Simulation summary

compound & space group & case & functional & remark & result & expt. \\
\hline
Rb2KCu3Bi2 & R-3m & - & HSE06 & - & ρ_calc 5.186 g/cc; avg. NN distance rNN 3.067 Å; cell length a 6.369 Å; lattice constant c 22.39 Å; ⟨dNN⟩ (Bi site, 3-fold coordination) 2.614 Å & - \\
ordered MoReS₃.₅Te₀.₅ & Pm & - & rVV10 & - & atomic volume 19.3 A^3/atom & - \\
C₃H₈ClNO₄ & P2₁/c & at 3 GPa & r2SCAN+D3(BJ)-ATM & - & atomic volume 8.0 A^3/atom & C3H8ClNO4 (P21/c) at ambient pressure: volume 9.71 Å³/atom (293 K, diffraction) \\
BaFeO₂H & P4/mmm & - & MACE-MPA-0 (machine-learned potential) & - & modulus of rigidity (Hill average) 64.40 GPa; VRH Young's modulus 163.4 GPa; elastic modulus C11 185.9 GPa; elastic modulus C12 102.1 GPa; elastic modulus C13 75.59 GPa; elastic modulus C33 182.0 GPa & - \\
CsAlS₂ & C2/c & -2.25% [010] uniaxial strain & GW (G0W0@HSE06) & - & calculated min. direct gap 5.712 eV & - \\
NbOBrI₂ & C2/m & +1% biaxial (010) strain at constant perpendicular cell length & vdW-DF-C09 & - & calculated min. direct gap 0.608 eV & - \\
LaVMnP₂ & I4̄m2 & - & HSE06 & doubtful & calculated E_gap 0.00 eV & - \\
PbSiN2 & I-42d & - & PBEsol+D3(BJ) & - & calculated min. direct gap 1.013 eV & - \\
NbMoCr2C2 & Pm & - & r²SCAN & - & calculated E_gap 0.00 eV & - \\
ordered In₀.₆Al₀.₄P & P4/mmm & - & PBEsol & - & reflectance (589 nm) 58.95 %; index of refraction at 589 nm 4.135; extinction coefficient k at 589 nm 3.732; index of refraction at 193 nm 0.740; extinction coefficient k at 193 nm 2.426 & - \\
Mo₂NiCo & P4/mmm & - & r²SCAN & doubtful & ρ_calc 10.03 g/cc; avg. NN distance rNN 2.626 Å; cell length a 3.713 Å; lattice constant c 3.716 Å; ⟨dNN⟩ (Ni site, 12-fold coordination) 2.626 Å & - \\
TiAgGa & P6₃/mmc & biaxially strained by +1.5% in the (0001) plane & HSE06 & - & N(E) within ~0.2 eV of EF 0.579 states/eV per atom & - \\